Computed values

- Sr4Ce4O11(O2) (space group No. 1): r2SCAN meta-GGA volume per atom 15.6 Å³/atom
- TiO2 (space group No. 12): r2SCANh volume per atom 11.8 Å³/atom [experiment: TiO2 (P42/mnm): volume = 10.38 Å³/atom (diffraction)]